Computed values

Compound & Symmetry & Case & measured & Method & Calculated band gap [eV] \\
\hline
Ca2MoWO8 & P2/c & 2 + 2 superlattice & - & TPSSh & 4.48 \\
1T-SnSe$_2$ & P$\bar{3}$m1, #164 & - & band gap 1.0 eV (1T layered hexagonal (trigonal), optical absorption) & N12-SX & 1.05 \\
nickel telluride NiTe & - & two-dimensional structure, two stacked monolayers, same orientation, tellurium above deeper-lying tellurium & - & r2SCAN & 0.00 \\
Hf4InGa & C2/m & - & - & BEEF-vdW & 0.00 \\
monoclinic calcium cadmium phosphide CaCdP & C2/m, #12 & - & - & PBEsol & 0.96 \\
monoclinic Li$_4$CaPbP$_2$H$_2$ & C2/m, #12 & superlattice period 2 + 2 & - & HSE06 & 0.00 \\
rhombohedral silver aluminum gallium oxide Ag$_2$AlGaO$_4$ & R$\bar{3}$m, #166 & superlattice period 2 + 2 & - & vdW-DF2 & 1.12 \\
AuCa₂N & Cmcm & - & - & r2SCAN & 0.00 \\
PbAt$_2$ & - & two-dimensional structure & - & LDA & 1.89 \\
BaSrAu2Si2 & P-6m2 & 3 + 3 superlattice & - & HSE06 & 0.00 \\
YScN2 & P4/mmm & 1 + 1 superlattice & - & GW (G₀W₀@HSE06) & 1.06 \\
trigonal manganese sulfide MnS$_2$ & P$\bar{3}$m1, #164 & - & MnS2 (Pa-3): band gap 2.0 eV (approximate value quoted from Zhou et al.) & PBEsol+DMFT & 0.00 \\
TiMgGa & P63/mmc & - & - & HSE06 & 0.00 \\
ZnCdTaN₃ & Cm & superlattice with 1/1 periodicity & - & DD-PBE0 & 2.62 \\
monoclinic zirconium cobalt nickel germanide Zr$_2$CoNiGe$_2$ & P2$_1$/c, #14 & superlattice period 2 + 2 & - & r2SCAN+rVV10 & 0.00 \\
chalcopyrite ZnSnP$_2$ & I$\bar{4}$2d, #122 & - & band gap 1.68 eV & mBEEF & 1.33 \\
HfTaTeSSe2 & Pm & 1 + 1 superlattice & - & HSE06 & 0.00 \\
tetragonal yttrium molybdenum oxide Y$_2$MoO$_2$ & I4/mmm, #139 & - & - & rMS-RPBEl & 0.00 \\
3R-TaS$_2$ & R3m, #160 & - & - & PBEsol & 0.00 \\
orthorhombic AgGa$_3$AsPSe$_2$ & Pmm2, #25 & superlattice period 1 + 1 & - & ωB97X & 5.63 \\
tetragonal InSn intermetallic & P4/nmm, #129 & superlattice period 2 + 2 & InSn (phase not stated): band gap 0 eV (a metal, no gap) & HSE06 & 0.00 \\
tetragonal ZrSiO$_4$ & I4$_1$/amd, #141 & - & band gap 6.5 eV (body-centred tetragonal, approximate) & LDA & 4.61 \\
Cu4NiAg & Amm2 & - & - & r2SCAN & 0.00 \\
orthorhombic BSiGeAs & I2$_1$2$_1$2$_1$, #24 & superlattice period 1 + 1 & - & HSE06 & 0.66 \\
rhombohedral Sb$_3$S$_2$ & R$\bar{3}$m, #166 & - & - & PBEsol & 0.00 \\
monoclinic lanthanum tantalum oxide LaTaO$_4$ & P2/c, #13 & - & - & M11 & 11.15 \\
orthorhombic scandium aluminum telluride ScAlTe$_3$ & Pmm2, #25 & superlattice period 2 + 2 & - & DD-PBE0 & 1.93 \\
trigonal hafnium rhodium arsenide HfRh$_2$As$_2$ & P$\bar{3}$m1, #164 & - & - & PBEsol+DMFT & 0.00 \\
InSb2Se & - & sheet, two layers, parallel, Sb over Sb & - & HSE03 & 0.00 \\
HfS₂Se₂Ta & Cm & - & - & HSE06 & 0.00 \\
tetragonal magnesium tin antimonide MgSnSb$_2$ & I$\bar{4}$2d, #122 & - & - & evGW@r2SCAN & 1.20 \\
4H-SnS$_2$ & - & - & band gap 2.22 eV (4-layer polytype, optical absorption) & revM11 & 6.72 \\